1. RbTlIn2Cl4 [P2/m]: OFR2 (remark: doubtful) direction-averaged hole mass m_h (harmonic mean) 0.409 m₀
2. BiIn2Ni3 [#187]: PBEsol+DMFT largest screened d-shell local moment in the paramagnetic phase 0.070 μB, instantaneous d-shell moment (maximum over sites) 0.962 μB, ratio of the quasiparticle effective mass to the band mass 1.304
3. Ru3ZrSi2 [#191]: hybrid DFT (HSE06) bulk modulus B_0 235 GPa
4. LiRhCa2N [#123], on the lattice of Ca2RhAgN: hybrid DFT (HSE06) computed energy gap 0.00 eV
5. AlGa2P2As [#164]: DFT (PBEsol) length of lattice vector a 3.601 angstrom, c-axis lattice parameter 9.111 angstrom, D_calc 4.922 g cm⁻³, average nearest-neighbor distance 2.547 angstrom, distance from gallium to the closest atom in its first coordination shell 2.518 angstrom, distance from Ga to its farthest first-shell neighbor 2.675 angstrom
6. Ga3B2As5 [#44]: revPBE0 computed minimum direct energy gap 2.119 eV
7. MgPd5Se [P4/mmm], on the lattice of MgPd5Te: MS-B86bl DOS within ~0.2 eV of E_F 0.299 states/eV per atom
8. SnAu2Ni2Ag [#44]: hybrid DFT (HSE06) formation enthalpy 0.12 eV/atom
9. V2MgO6 [#12]: DFT (PBEsol) volume 13.2 Å^3/atom [experiment: volume 11.28 Å³/atom (diffraction)]
10. Pd5Mg [#65], at 3 GPa: PET-OMat-S (machine-learned potential) volume 15.2 Å^3/atom
11. Sm2CuAl [P4/mmm]: hybrid DFT (HSE06) magnetic moment per atom 3.10 Bohr magnetons per atom
12. SnSiGe2 [#25], -2.4% uniaxial strain along [100], other dimensions held: DFT (r2SCAN) energy relative to the unstrained structure 6.598 meV per atom, axial stress under uniaxial loading (tensile positive) -3.401 GPa